Pd3CoFe4 (space group #123); HSE06 hybrid DFT (remark: doubtful: it relaxed to a cell whose proportions differ from the given one's by over 8%); near-Fermi-level density of states (DOS, window half-width ≈ 0.2 eV) 0.291 states/eV per atom; DOS spin polarization near E_F -32.90 %; maximum site-projected spin moment 3.536 Bohr magnetons
antiperovskite InSc3N (space group #221); TPSS; R at 589 nm 49.83 %; 589 nm refractive index 3.960; extinction coefficient k at 589 nm 2.640; 193 nm refractive index 1.128; extinction coefficient k at 193 nm 1.958
Mg2Al2MnS6 (space group C2/m); PBEsol+SOC; maximum site-projected spin moment 4.256 Bohr magnetons; maximum absolute m_orb over all atomic sites 0.004 Bohr magnetons
A15 Fe; PET-OMat-S (machine-learned potential); atomic volume 12 Å^3/atom; vs experiment: Fe (Im-3m): volume 11.78 Å³/atom (diffraction)
CuGeF6 (space group #148), on the lattice of CuSiF6; PBEsol+DMFT; computed band gap 6.6 eV
Fe5Si (space group #189), +0.5% biaxial strain in the (0001) plane; DFT (PBEsol); near-Fermi-level density of states (DOS, window half-width ≈ 0.2 eV) 1.147 states/eV per atom; DOS spin polarization near E_F 15.07 %; maximum site-projected spin moment 0.968 Bohr magnetons; MAE per atom (> 0 for easy axis) -0.007 meV per atom; E_MCA/V (easy axis positive) -0.110 MJ/m³; m_L (most magnetic element) 0.024 Bohr magnetons
Re7V (space group #123), on the lattice of VW7; HSE06 hybrid DFT; bulk modulus B_0 274 GPa
CrMo2Zr2C5 (space group #160), +2% uniaxial strain along [0001], other dimensions held; PBEsol+DMFT; computed band gap 0.0 eV
Al2Ba3O6 (space group #139); r²SCANh; computed band gap 2.8 eV
WBO4 (space group I-4); PET-OMat-S (machine-learned potential) (remark: doubtful: it relaxed to a cell whose proportions differ from the given one's by over 8%; without LO-TO splitting); highest optical phonon frequency at Γ 1008 cm^-1
WMnPbO6 (space group #149), on the lattice of BaMnWO6; r2SCAN meta-GGA; c44 21.41 GPa; maximum site-projected spin moment 2.854 Bohr magnetons; Poisson's ratio (Voigt–Reuss–Hill average) 0.297; polycrystalline longitudinal sound velocity 4.296 km/s; polycrystalline shear wave velocity 2.309 km/s; elastic-constant Debye temperature T_D 315.0 K
Pd2Ag6Ru (space group #71); r2SCAN meta-GGA; computed band gap 0.0 eV
SnSiO4 (space group #150); mTASK; reciprocal of the direction-averaged inverse hole effective mass 1.464 m0
HfSnK2Se4 (space group #65), P2/m order with 62% unlike pairs; PET-OMat-S (machine-learned potential); total energy with respect to the P2/m configuration with 46% unlike-atom pairs 250.3 meV per atom
CTe2 (space group #64); r²SCAN+D3(BJ) (remark: doubtful: two programs disagree under rev-vdW-DF2); unit-cell parameter a 7.026 Å; lattice parameter c 9.185 Å
Zn2WZr5 (space group #139), -3% biaxial strain in the (110) plane; r2SCAN meta-GGA; unit-cell parameter a 4.940 Å; lattice parameter c 12.73 Å; ρ 8.266 g/cm3; mean nearest-neighbour distance 2.922 Å; shortest bond length from Zn to its first coordination sphere 2.911 Å; first-shell Zn bond distance (max.) 3.635 Å